DFT results

With PBE, we obtain for Ba2EuI6 (R-3) a volume of 56.2 Å³/atom. Calculations on NaCoIn5 (P4/mmm) with r2SCAN yield a density of 7.01 g/cm³, an energy above competing phases of 57 meV/atom, a cohesive energy of 2.60 eV/atom and a states at Fermi level of 0.36 per eV per atom. With HSE06, we obtain for cesium tetrafluoroaluminate (CsAlF$_4$) (P4/mmm, #123) a calculated band gap of 9.41 eV. With PBE, we obtain for rubidium orthoborate (Rb$_3$BO$_3$) (P-1, #2) a calculated band gap of 1.71 eV. With r2SCAN, we obtain for EuGaGe (P6$_3$/mmc, #194) a largest atomic moment of 6.80 μB, a magnetisation of 0.00 T, a size of the spin polarisation at Fermi level of 0.0 % and a lead of parallel spins over the best other order of -9 meV per magnetic atom. Calculations on CsCl-type cesium fluoride with r2SCAN0 yield a calculated least direct gap of 9.20 eV, a density of 5.32 g/cm³ and an energy above competing phases of 76 meV/atom. Experiment gives CsF (Fm-3m) a density of 4.64 g/cm³ (single crystal). Calculations on Mg$_2$TcO$_4$ (Imm2, #44) with r2SCAN yield a formation energy of -2.42 eV/atom. Calculations on K$_2$GdAlSe$_4$ (I-42m, #121) with r2SCAN+rVV10 yield a density of 4.39 g/cm³, an energy above competing phases of 136 meV/atom and a cohesive energy of 4.13 eV/atom. With r2SCAN, we obtain for Yb$_3$Al$_2$O$_5$F$_2$ (I4/mmm, #139) a density of 8.43 g/cm³, an energy above competing phases of 93 meV/atom and a cohesive energy of 5.82 eV/atom. Calculations on Ba$_2$Co$_2$O$_5$ (P4/mmm, #123) with r2SCAN+U yield a largest atomic moment of 2.77 μB, a magnetisation of 0.00 T and a lead of parallel spins over the best other order of -189 meV per magnetic atom. Calculations on TiMoB$_3$ (Cmcm, #63) with r2SCAN yield a magnetic moment of 0.00 μB/atom. With r2SCANh, we obtain for barium antimonate (BaSb$_2$O$_6$) (P-31m, #162) a volume of 15.7 Å³/atom. As measured, it has a volume of 15.59 Å³/atom (294 K, diffraction). With r2SCAN+U, we obtain for RbCoO$_2$ (P2$_1$2$_1$2$_1$, #19) a largest atomic moment of 2.68 μB, a magnetisation of 0.00 T and a lead of parallel spins over the best other order of -245 meV per magnetic atom. With HSEsol, we obtain for MgAgAs (F-43m, #216) a magnetic moment of 0.00 μB/atom. With r2SCAN+rVV10, we obtain for MnSiP2 (I-42d) a magnetic moment of 0.00 μB/atom. Calculations on lithium fluorosulfonate (LiSO$_3$F) (C2/m, #12) with r2SCAN yield an electronic permittivity by r2SCAN of 2.07. With r2SCAN, we obtain for LiNi2As2 (I4/mmm) a shear modulus of 22 GPa and a Young's modulus of 60 GPa. With HSE06, we obtain for CsCu$_2$Sc$_3$Te$_6$ (C2/m, #12) a calculated band gap of 0.64 eV. With PBE, we obtain for cesium iodide (CsI) (Cmcm, #63) a volume of 55.2 Å³/atom. Measurements on CsI (Pm-3m) find a volume of 47.62 Å³/atom (diffraction). With r2SCAN+rVV10, we obtain for CsMn$_2$Be$_2$As$_3$ (Pmma, #51) a largest atomic moment of 3.89 μB, a magnetisation of 0.00 T and a lead of parallel spins over the best other order of -338 meV per magnetic atom. Calculations on HgAsO$_3$ (P-31m, #162) with r2SCANh yield a volume of 15.5 Å³/atom. With r2SCAN, we obtain for LaGaAl (P-6m2, #187) a density of 5.28 g/cm³, an energy above competing phases of -7 meV/atom, a cohesive energy of 4.15 eV/atom and a states at Fermi level of 0.50 per eV per atom. Calculations on Ni$_9$As (P-1, #2) with PBE yield a formation energy of -0.05 eV/atom. Calculations on NaBa2RhO6 (Fm-3m) with PBEsol yield a largest atomic moment of 0.60 μB, a magnetisation of 0.00 T, a size of the spin polarisation at Fermi level of 0.0 % and a lead of parallel spins over the best other order of -47 meV per magnetic atom. Calculations on Rb$_2$Lu$_3$AuO$_6$ (R-3m, #166) with HSE06 yield a calculated band gap of 3.60 eV. With HSE06, we obtain for silicon (Si) (P4$_1$2$_1$2, #92) a calculated band gap of 1.81 eV. Experiment gives Si (phase not stated) a band gap of 1.12 eV (298 K, indirect, bulk). Calculations on La$_2$TeI$_4$ (C2/c, #15) (no spin) with r2SCAN+D4 yield a density of 5.68 g/cm³. With PBE, we obtain for AgHgF$_8$ (Imm2, #44) a density of 3.99 g/cm³, an energy above competing phases of 13 meV/atom, a cohesive energy of 2.03 eV/atom and a states at Fermi level of 1.24 per eV per atom. With PBE, we obtain for Ca$_2$LaAl$_3$ (Cmcm, #63) a magnetic moment of 0.00 μB/atom. With r2SCAN, we obtain for Ni2BeAl (P4/mmm) a density of 6.20 g/cm³, an energy above competing phases of 46 meV/atom, a cohesive energy of 4.70 eV/atom and a states at Fermi level of 0.47 per eV per atom. With r2SCAN, we obtain for EuNi$_5$ (P6/mmm, #191) a density of 9.02 g/cm³. Experimentally, it has a density of 8.96 g/cm³ (CaCu5 type, X-ray density from lattice constants). Calculations on BaSr2WO6 (I-4) with r2SCAN yield a formation energy of -2.97 eV/atom.